Calculated properties

compound & symmetry & case & theory & volume [A^3/atom] & experiment \\
\hline
V2O3 & R-3m & - & DFT (LDA) & 17.3 & V2O3 (R-3c): volume 9.91 Å³/atom (diffraction) \\
ordered Ta$_{0.5}$Nb$_{0.5}$N & #156 & ε_[11$\bar{2}$0] = +1%, uniaxial & rSCAN & 10.7 & - \\
CaF2 & Fm-3m & -1% uniaxial strain along [001] & PBE+D3(BJ) & 13.6 & unstrained CaF2 (Fm-3m): volume 13.50 Å³/atom (100 K, diffraction) \\
TiO$_2$ & #154 & (0001) in-plane biaxial strain of -1.6% & DFT-PBE & 19.9 & unstrained TiO2 (P42/mnm): volume 10.41 Å³/atom (diffraction) \\